formula	symmetry	case	method	calculated minimum direct band gap [eV]	observed
GeSi2N4	P21/m	-	HSE06@PBE	5.383	-
wurtzite indium phosphide	P6_3mc	(10-10) facet, 10.9 Å film	PBEsol	0.997	InP (P63mc): band gap 1.42 eV (nanostructure, 300 K, photoluminescence)
monoclinic ordered Sn0.5Ge0.5Se0.5Te0.5	Pm	two-dimensional crystal, 1 layer	HSE06@PBE	1.256	-
monoclinic Sn3ZrS8	P2/m	two-dimensional crystal, 2 layers	HSE06@PBE	2.127	-
bulk Janus 3R-MoSSe	-	two-dimensional crystal, 1 layer	HSEsol	2.169	-
trigonal ordered Cd0.5Zn0.5S	P3m1	-	PBE	1.312	-
monoclinic gallium(III) sulfide	-	(010) facet, 13.1 Å film	PBEsol	1.716	bulk Ga2S3 (α, monoclinic, Cc): optical gap 3.44 eV
rhombohedral ordered In0.5Al0.5N	R3m	-	HSE06@PBE	1.905	In0.5Al0.5N (alloy, wurtzite, P63mc): optical gap 2.56 eV (film, sputtered on sapphire, degenerate n-type 10^20-10^21 cm-3, Burstein-Moss shifted)
trigonal ZrSSe	P3m1	two-dimensional crystal, 5 layers	LDA	0.960	-
trigonal ordered Hf0.75Zr0.25SSe	P3m1	-	PBE0@PBE	2.121	-
alpha-germanium selenide	Pnma	two-dimensional crystal, 1 layer	PBE0@PBE	2.217	GeSe (Pnma): smallest direct gap 1.52 eV (nanostructure, 4 layers, diffuse reflectance)
monoclinic GaCuSSe	Cc	(010) facet, 7.7 Å film	LDA	1.184	bulk GaCuSSe (I-42d): optical gap 1.92 eV (temperature not clearly stated, probably 77 K, absorption)
MgSiAs2 (magnesium silicon arsenide)	-	thin film exposing the (11-20) face, about 10 Å thick (on the ordered crystal's own axes), with Bi for the outermost As	PBE	0.331	-
orthorhombic PbSe (lead selenide)	Cmcm	two-dimensional crystal, 1 layer	HSE06@PBE	1.904	bulk PbSe (rocksalt, Fm-3m): smallest direct gap 0.29 eV (300 K)
Al2AsSb	R3m	(11-20) surface, 6.3 Å film	HSE06	0.718	-
PbSnSTe	R3m	-	HSE06	0.374	-